compound	space group	functional	cell volume per atom [Å³ per atom]	experimental value
antiperovskite SnCa3O	-	DFT-LDA	20.8	volume = 22.59 Å³/atom (diffraction)
ZrVSi	P4/nmm	SCAN	16.2	volume = 16.41 Å³/atom (diffraction)